1. orthorhombic distrontium titanate (Pbam, orthorhombic): HSE06 theoretical energy gap 4.33 eV; vs observed: Sr2TiO4 (Ruddlesden-Popper n=1 layered perovskite, tetragonal, I4/mmm): band gap 3.33 eV (powder, UV-Vis diffuse reflectance)